With r2SCAN and HSE06, we obtain for tetragonal LiGdCl4 (I4_1/a, No. 88) an electronic dielectric constant of 3.18, an ε_ionic of 6.12, a refractive index n of 1.78, an optical anisotropy Δn of 0.040, a reflectance in the transparent region below the gap of 0.079 and an electronic polarizability volume of 13.9 Å³ per formula unit.
Calculations on Ni2PtS6 (C2/m) (at 600 K) with r2SCAN+rVV10 yield a median phonon mean free path for heat conduction of 59 nm, a κ-weighted median phonon speed of 3.0 km s⁻¹ and a median lifetime of the phonons responsible for heat conduction of 19 ps.
With r2SCAN+U, we obtain for beta′-lithium nickel phosphate a maximum phonon wavenumber of 1179 cm-1, a highest long-wavelength LO phonon frequency ωLO of 1179 cm-1, an arithmetic mean of the phonon frequencies of 477 cm-1, a Debye temperature from the first moment of the phonon density of states of 914 K, a widest gap in the phonon density of states of 244 cm-1 and a vibrational zero-point energy of 88.6 meV atom⁻¹. When LiNiPO4 (Pnma) is measured, the Debye temperature is 645 K (single crystal, from elastic constants).
Calculations on orthorhombic Sr4GaRuO8 (Cmmm, No. 65) (600 K) with r²SCAN yield a median phonon mean free path for heat conduction of 11 nm, a κ-weighted median phonon speed of 3.2 km s⁻¹ and a median lifetime of the phonons responsible for heat conduction of 2.9 ps.
With r2SCAN and r2SCAN+rVV10, we obtain for monoclinic Ag2HgGeTeS3 (Cm, No. 8) a maximum polar LO phonon wavenumber of 394 cm-1.
Calculations on K6Co2O5 (P42/mnm) with HSE06 yield an electronic dielectric constant of 2.91, a refractive index n of 1.71, an optical anisotropy Δn of 0.033, a reflectance in the transparent region below the gap of 0.068 and an electronic polarizability volume of 23.7 Å³ per formula unit.
Calculations on ilmenite-type zinc metasilicate (R-3, No. 148) (600 K) with r²SCAN yield a 50% thermal conductivity accumulation frequency at 100 nm grain size of 112 cm-1 and a 90% thermal conductivity accumulation frequency at 100 nm grain size of 529 cm-1.
With HSE06, we obtain for hole transport in tetragonal Nd2O2Te (neodymium oxytelluride) (I4/mmm, No. 139) a max. power factor/τ (T = 300 K) of 37 ×10¹⁰ W/(m K² s), a max. power factor/τ (T = 600 K) of 84 ×10¹⁰ W/(m K² s) and a max. power factor/τ (T = 900 K) of 130 ×10¹⁰ W/(m K² s).
Calculations on orthorhombic CaGa4O7 (Pmn2_1, No. 31) with r²SCAN yield a maximum longitudinal piezoelectric coefficient e33* of 1.11 C/m², a longitudinal piezoelectric g constant maximised over direction of 320 mV m/N, a highest thickness-shear piezoelectric coupling K² of 61.0 % and a highest transverse thin-film piezoelectric coefficient e31,f of 1.66 C/m².
With HSE06+SOC, we obtain for hole transport in triclinic Sn(PF6)F (P1, No. 1) (remark: The holes are so heavy that they may hop rather than move in bands, which the calculation assumes) a Seebeck coefficient (1e+18 cm⁻³ doping, 900 K) of 801 μV/K, a Seebeck coefficient (1e+19 cm⁻³ doping, 900 K) of 603 μV/K, a Seebeck coefficient (1e+20 cm⁻³ doping, 900 K) of 405 μV/K and a Seebeck coefficient (1e+21 cm⁻³ doping, 900 K) of 208 μV/K.
Calculations on BaLa2Ta2N6 (I4/mmm) with r²SCAN yield a square root of the c-axis mean-square displacement (MSD) of N at 298 K of 0.108 Å and a square root of the mean-square displacement (MSD) of N along an axis normal to c at 298 K of 0.106 Å.
With HSE06+SOC, we obtain for hole transport in triclinic In2TeS5 (P1, No. 1) a Seebeck coefficient (1e+18 cm⁻³ doping, 900 K) of 789 μV/K, a Seebeck coefficient (1e+19 cm⁻³ doping, 900 K) of 591 μV/K, a Seebeck coefficient (1e+20 cm⁻³ doping, 900 K) of 393 μV/K and a Seebeck coefficient (1e+21 cm⁻³ doping, 900 K) of 197 μV/K.